First-principles data

monoclinic W4S5Se3 [Pm], -1% biaxial strain parallel to (001) / PBE+D3(BJ) / longest distance from Se to its first shell of neighbours: 2.525 Å / strain normal to the (001) plane: 0.356 %
orthorhombic GaInTe2 [I222] / PBE (remark: doubtful: it includes the strain energy of another functional's geometry) / formation energy: -0.2 eV per atom
MnP-type NiGe, +1% biaxial strain parallel to (001) / SevenNet-0 (machine-learned potential) / volume: 14 Å³ per atom; vs lab value: unstrained NiGe (Pnma): volume 13.40 Å³/atom (diffraction)
Ag5In3Sb4 [Pmm2], -0.8% biaxial strain in the (001) plane / MACE-MPA-0 (machine-learned potential) / volume: 24 Å³ per atom
B1 AlN, -0.8% biaxial strain parallel to (111) / GW (G0W0 from PBE) / calculated band gap: 6.2 eV; vs lab value: unstrained AlN (wurtzite, P63mc): band gap 6.2 eV (298 K)
w-BN, +2.4% biaxial strain parallel to (0001) / PBE+D4 (remark: without LO-TO splitting) / highest zone-center phonon: 1092 cm⁻¹; vs lab value: unstrained BN (hexagonal, AA' stacking, P63/mmc): highest zone-centre phonon 1366 cm⁻¹ (Raman spectroscopy)
tetragonal V2S5 [I4/mmm] / PBE / formation energy: -0.3 eV per atom
monoclinic WSnO5 [Cm], under an applied pressure of 5 GPa / PBEsol / electron effective mass: 1.63 electron masses
alpha-AlPO4, +2% biaxial strain parallel to (0001) / PBE / strain normal to the (0001) plane: -0.578 %
GaB3N2As2 [R3m] / LDA / density of states within about 0.2 eV of the Fermi level: 0.021 states/eV per atom
orthorhombic SnCsBr2I [Amm2], uniaxial strain ε = +2% along [001] / PBEsol / energy relative to the unstrained cell: 1.079 meV/atom / uniaxial stress, positive in tension: 0.430 GPa
trigonal ZnSiN2 [P3m1] / vdW-DF-cx (remark: without LO-TO splitting) / highest zone-center phonon: 994 cm⁻¹
hexagonal Ta4GeAlC2 [P-6m2] / SevenNet-l3i5 (machine-learned potential) / elastic constant C44: 85.28 GPa
hexagonal SiN2O7 [P6_3/m] / LDA (remark: doubtful) / density of states within about 0.4 eV of the Fermi level: 0.392 states/eV per atom
rhombohedral IrCoPt2Si8 [R3m] / PET-OMat-S (machine-learned potential) / formation energy: -0.5 eV per atom
CuPt-ordered In2PAs, uniaxial strain ε = +0.5% along [0001] / GFN1-xTB (tight binding) / lowest optical phonon at the zone centre (negative if imaginary): 29.65 cm⁻¹
trigonal B3PAsSb [P3m1] / PBEsol / bulk modulus: 133 GPa
V2FeAu [P4/mmm] / PBE (remark: doubtful: it includes the strain energy of another functional's geometry) / formation energy: 0.1 eV per atom
HfTiO4 [Pc], -0.75% uniaxial strain along [001] / r²SCAN (remark: doubtful) / hole mass (harmonic mean over directions): 1.331 m_e
rhombohedral AlInSb2 [R3m], [11-20]–[0001] shear strain: +4.5% / PBE+D3 (remark: without LO-TO splitting) / highest zone-center phonon: 307 cm⁻¹
Zr2S3Te [Pmn21] / LDA / volume: 23 Å³ per atom
SnGeS2 [Pmc21], on the lattice of SnGeSe2 / rev-vdW-DF2 (remark: doubtful) / electron effective mass: 0.35 electron masses
Ba3V2O8 [R-3m] / PBE+U / magnetic moment: 0.0 μB per atom
monoclinic Ru3WO8 [P2/m] / revTPSS (remark: doubtful: it includes the strain energy of another functional's geometry) / formation energy: -1.2 eV per atom
monoclinic AlGaIn4N6 [Cm], uniaxial strain ε = -2% along [001] / PET-OMAD-S (machine-learned potential) / energy relative to the unstrained cell: 2.774 meV/atom / uniaxial stress, positive in tension: -3.190 GPa
TiNbO4 [P-4m2] / optB88-vdW / magnetic moment: 0.2 μB per atom
trigonal Hf2N2Se [P-3m1] / r²SCAN / density: 10.37 g/cm³ / mean distance to the nearest neighbour: 2.277 Å / lattice constant a: 3.601 Å / lattice constant c: 6.614 Å / mean distance from the Se site to its 12 nearest neighbours: 3.053 Å
Ta3SbO10 [P4mm] / HSE06 / calculated band gap: 3.1 eV
cubic NbC [F-43m] / PBEsol / formation energy: 0.0 eV per atom; vs lab value: NbC (fcc, Fm-3m): formation enthalpy -140.6 kJ/mol (298 K)
trigonal GeBi3SbTe7 [P3m1] / GW (G0W0 from PBE) / calculated band gap: 0.5 eV
monoclinic AlScGaInO6 [Cm], +1.2% biaxial strain parallel to (001) / PBEsol / volume: 12 Å³ per atom
hexagonal TaSiC2 [P6_3mc], under an applied pressure of 3 GPa / PBEsol / density of states at the Fermi level: 0.363 states/eV per atom